Simulation summary

Calculations on Cd6Zn2Se5Te3 (P3m1) with TPSSh yield a calculated energy band gap of 0.82 eV.
With PBEsol, we obtain for FeCoPtPd (Pmmm) (remark: doubtful) a magneto-crystalline anisotropy energy per atom (positive values indicate an easy axis) of -0.362 meV atom⁻¹ and an E_MCA/V (easy axis positive) of -4.444 MJ/m³.
Calculations on Zn₄SbP₃I₄ (Cm, No. 8) with r²SCAN+D3(BJ) yield an average volume per atom of 28.4 Å³/atom.
Calculations on MgCdTe2 (R3m) with PET-OMat-S (machine-learned potential) yield a ΔHf of -0.67 eV atom⁻¹.
Calculations on TaMn₂Ga (Fm3̄m, No. 225) with PBEsol+DMFT yield a largest long-lived d-shell local moment in the paramagnetic state of 1.349 μ_B, a max. instantaneous d moment of 2.361 μ_B and a mass enhancement factor of 2.650.
With EAM (force field), we obtain for CoPdTi₂ (Pm, No. 6) (remark: doubtful: it relaxed to a cell whose proportions differ from the given one's by over 8%) an average volume per atom of 15.5 Å³/atom.
Calculations on CoIrPt₄ (Cmmm, No. 65) with PBEsol+DMFT yield a calculated energy band gap of 0.00 eV.
Calculations on IrCu₂Al₄ (Cmmm, No. 65) with MACE-MPA-0 (machine-learned potential) yield an average volume per atom of 14.6 Å³/atom.
Calculations on BaCu₂Bi₄ (Cmmm, No. 65) with r²SCAN+D3(BJ) yield a calculated energy band gap of 0.00 eV.
Calculations on LiAlO2 (I-42d) with MACE-MPA-0 (machine-learned potential) yield a ΔHf of -2.85 eV atom⁻¹. When LiAlO2 (P41212) is measured, the formation enthalpy is -1190 kJ/mol, or -3.08 eV/atom (298 K, Kubaschewski's thermochemical tables).
With HSE06, we obtain for Sr₆ZnGa (Cmmm, No. 65) (remark: doubtful: it includes the strain energy of another functional's geometry) a ΔHf of -0.14 eV atom⁻¹.
Calculations on C₂₂H₁₂N₂O₂S (P1̄, No. 2) with AK13 yield a calculated smallest direct gap of 1.220 eV.